Calculated properties

compound & space group & system & method & κ$_L$,a [W/(m K)] & lattice thermal conductivity κ$_l$ in the b direction [W/(m K)] & c-axis phonon thermal conductivity k$_{ph}$ [W/(m K)] & expt. \\
\hline
tungstenite (tungsten disulfide) & No. 194 & temp. 300 K & r2SCAN+rVV10 & 200 & 200 & 3.9 & thermal conductivity = 124 W/(m K) (in the basal plane, 295 K), thermal conductivity = 2.9 W/(m K) (along c, 295 K, frequency-domain thermoreflectance) \\